vdW-DF3-opt2 run on SnPtS3Se [C2/m, #12] finished: calculated largest eigenvalue gap in the neighborhood of the Fermi level = 0.605 eV, calculated energy of the lowest unoccupied state relative to the highest occupied state = 0.605 eV
LAK run on CdSn2O2Br2, nitrogen incorporated on the oxygen sublattice in a sheet, 25% N doping finished: calculated largest eigenvalue gap in the neighborhood of the Fermi level = 2.574 eV, calculated energy of the lowest unoccupied state relative to the highest occupied state = 0.000 eV
r2SCAN+rVV10 run on BiAsSe3 [R3m], Si substituting for As, 1 in 7 (remark: doubtful: the cells may differ in a second way, such as a distortion that only some of them made, so their differences needn't come from the stated change) finished: calculated largest eigenvalue gap in the neighborhood of the Fermi level = 0.410 eV, calculated energy of the lowest unoccupied state relative to the highest occupied state = 0.410 eV
HSE06 hybrid DFT run on NaLiSn2Br6 [R3, #146], antimony incorporated on the tin sublattice (site 1 of 2), substitution level 1/6 finished: calculated largest eigenvalue gap in the neighborhood of the Fermi level = 1.954 eV, calculated energy of the lowest unoccupied state relative to the highest occupied state = 0.457 eV, net μ_spin per cell = 1 μ_B, maximum site-projected spin moment = 0.536 μ_B
r2SCAN meta-GGA run on rock-salt PbTe [Fm-3m], As substituting for Pb, 1 in 16 finished: calculated largest eigenvalue gap in the neighborhood of the Fermi level = 0.923 eV, calculated energy of the lowest unoccupied state relative to the highest occupied state = 0.000 eV [lab value: undoped PbTe (rock-salt, Fm-3m): band gap 0.3 eV]
r2SCAN meta-GGA run on Cu2HgSiS2Te2 [C2, #5], lead incorporated on the copper sublattice, substitution level 1/8 finished: calculated largest eigenvalue gap in the neighborhood of the Fermi level = 0.309 eV, calculated energy of the lowest unoccupied state relative to the highest occupied state = 0.000 eV
DFT (PBEsol) run on PrC3O6H3 [R3m, #160], neutral missing oxygen atom (2-fold site), cell size N_atoms = 26 finished: calculated largest eigenvalue gap in the neighborhood of the Fermi level = 1.687 eV, calculated energy of the lowest unoccupied state relative to the highest occupied state = 0.096 eV
r2SCAN0 run on AgAlTe2 [I-42d], Y substituting for Ag, 1 in 10 (remark: doubtful: the k-mesh, or the interpolation on it, may be too coarse) finished: calculated largest eigenvalue gap in the neighborhood of the Fermi level = 1.909 eV, net μ_spin per cell = 2 μ_B, maximum site-projected spin moment = 0.392 μ_B [lab value: undoped AgAlTe2 (I-42d): band gap 2.3 eV]
HSE06 hybrid DFT run on CsYIn2Cl6 [R3, #146], thallium incorporated on the indium sublattice (site 2 of 2), substitution level 1/6 finished: calculated largest eigenvalue gap in the neighborhood of the Fermi level = 4.211 eV, calculated energy of the lowest unoccupied state relative to the highest occupied state = 4.211 eV
HISS run on monoclinic Ag2CO3 finished: calculated largest eigenvalue gap in the neighborhood of the Fermi level = 2.891 eV, calculated energy of the lowest unoccupied state relative to the highest occupied state = 2.891 eV [lab value: band gap 2.5 eV (monoclinic)]
r2SCAN meta-GGA run on LiCaSb [Pnma, #62], magnesium incorporated on the lithium sublattice, substitution level 1/8 (remark: doubtful) finished: calculated largest eigenvalue gap in the neighborhood of the Fermi level = 0.812 eV
r2SCAN meta-GGA run on NiC2N2S2 [C2/m, #12], neutral missing nitrogen atom, cell size N_atoms = 42 finished: calculated largest eigenvalue gap in the neighborhood of the Fermi level = 0.685 eV, calculated energy of the lowest unoccupied state relative to the highest occupied state = 0.214 eV [lab value: undoped NiC2N2S2 (C2/m): band gap 2.5 eV (powder, diffuse reflectance)]
DD-PBE0 run on NaAgF2 [P6_3/mmc, #194] finished: calculated largest eigenvalue gap in the neighborhood of the Fermi level = 5.210 eV, calculated energy of the lowest unoccupied state relative to the highest occupied state = 5.210 eV
DFT (PBEsol) run on tausonite (SrTiO3), calcium incorporated on the titanium sublattice, substitution level 1/8 (remark: doubtful: the moment doesn't fit the electron count, so bands are partly filled on this k-mesh) finished: calculated largest eigenvalue gap in the neighborhood of the Fermi level = 1.883 eV, calculated energy of the lowest unoccupied state relative to the highest occupied state = 0.000 eV [lab value: undoped SrTiO3 (Pm-3m): band gap 3.2 eV (powder, photoelectrochemical photocurrent spectrum)]
HSE06 hybrid DFT run on H2MnP2O7 [C2/c, #15], gold incorporated on the manganese sublattice, substitution level 1/4 finished: calculated largest eigenvalue gap in the neighborhood of the Fermi level = 3.920 eV, calculated energy of the lowest unoccupied state relative to the highest occupied state = 0.351 eV, net μ_spin per cell = 14 μ_B, maximum site-projected spin moment = 4.428 μ_B
evGW0@r2SCAN run on wurtzstannite Cu2ZnGeS4, tungsten incorporated on the germanium sublattice, substitution level 1/4 finished: calculated largest eigenvalue gap in the neighborhood of the Fermi level = 0.927 eV, calculated energy of the lowest unoccupied state relative to the highest occupied state = 0.927 eV [lab value: undoped Cu2ZnGeS4 (orthorhombic, Pmn21): band gap 2.2 eV]
r2SCAN meta-GGA run on Al5As3Sb2 [Cm, #8], tellurium incorporated on the antimony sublattice (site 1 of 2), substitution level 1/6 finished: calculated largest eigenvalue gap in the neighborhood of the Fermi level = 1.462 eV, calculated energy of the lowest unoccupied state relative to the highest occupied state = 0.000 eV
r2SCAN meta-GGA run on Cd3ZnS4 [R3m, #160] finished: calculated largest eigenvalue gap in the neighborhood of the Fermi level = 1.645 eV, calculated energy of the lowest unoccupied state relative to the highest occupied state = 1.645 eV
HSE06 hybrid DFT run on Ac2CoSnO6 [C2/m, #12] (remark: not the ground state) finished: calculated largest eigenvalue gap in the neighborhood of the Fermi level = 3.902 eV, calculated energy of the lowest unoccupied state relative to the highest occupied state = 3.902 eV, maximum site-projected spin moment = 2.695 μ_B
HSE06 hybrid DFT run on ScGa3Al3N7 [R3m], Si substituting for Ga (site 1 of 3), 8.33% Si (remark: doubtful: the k-mesh, or the interpolation on it, may be too coarse) finished: calculated largest eigenvalue gap in the neighborhood of the Fermi level = 2.256 eV
HSE06 hybrid DFT run on Cs4RbCuO2Se [P4/mmm, #123], barium incorporated on the rubidium sublattice, substitution level 1/4 finished: calculated largest eigenvalue gap in the neighborhood of the Fermi level = 1.599 eV, net μ_spin per cell = 1 μ_B, maximum site-projected spin moment = 0.033 μ_B
HSE06 hybrid DFT run on ZnO2 [Pa-3, #205] finished: calculated largest eigenvalue gap in the neighborhood of the Fermi level = 4.539 eV, calculated energy of the lowest unoccupied state relative to the highest occupied state = 4.539 eV [lab value: ZnO2 (Pa-3): band gap 4.6 eV (nanostructure, optical absorption)]
HSE06 hybrid DFT run on Bi2SbGaTe6, sheet (remark: doubtful: the cells may differ in a second way, such as a distortion that only some of them made, so their differences needn't come from the stated change) finished: calculated largest eigenvalue gap in the neighborhood of the Fermi level = 0.646 eV
HSE06 hybrid DFT run on CrF5 [C2/c, #15], neutral copper interstitial, cell size N_atoms = 36 (remark: doubtful) finished: calculated largest eigenvalue gap in the neighborhood of the Fermi level = 0.485 eV